DFT results

formula	symmetry	case	experiment	functional	remark	result
Al2ZnGeN4	P-42m	-	-	r2SCAN	-	volume 10.8 Å³/atom
ScRbO2	P2_12_12_1	(1 0 0) facet	-	r2SCAN	-	surface energy 1.05 J/m2
orthorhombic LaInO3	Pnma	-	volume 13.97 Å³/atom (295 K, diffraction)	r2SCAN	-	volume 14.1 Å³/atom
SnTiHf2O8	P2	(1 0 0) facet, against: Si	-	HSE06, as a correction to r2SCAN+rVV10	about 0.3 eV more on a face of like energy	ionisation energy by HSE06 8.95 eV; electron affinity by HSE06 3.94 eV
TiSb2 (titanium diantimonide)	Pnnm	-	-	r2SCAN+rVV10	-	shear modulus 54 GPa; Young's modulus 134 GPa
V12NbIrTi4Sr6O48	P-1	gap: HSE06	-	the Bethe-Salpeter equation (on r2SCAN's bands)	-	binding energy of the lowest singlet exciton by the Bethe-Salpeter equation 0.669 eV; height of the lowest singlet exciton above the lowest triplet 113.4 meV
InPd4Mn	P2_1/m	-	-	r2SCAN	-	formation energy -0.50 eV/atom
Tl3InS4O16F4	P-1	(1 1 0) facet	-	HSE06, as a correction to r2SCAN+rVV10	-	ionisation energy by HSE06 9.70 eV; electron affinity by HSE06 at the most stable face 5.80 eV
Al10Zn2HgCa3Te20	P1	-	-	r2SCAN	-	magnetic moment 0.00 μB/atom
KLaO4C	P-6m2	(10-10) facet	-	PBEsol	-	surface energy 0.47 J/m2
Re7Ca4O28	C2/c	-	-	r2SCAN	-	calculated band gap 0.00 eV
VNb3	Fm-3m	(1 1 1) facet	-	r2SCAN+rVV10	-	surface energy 2.84 J/m2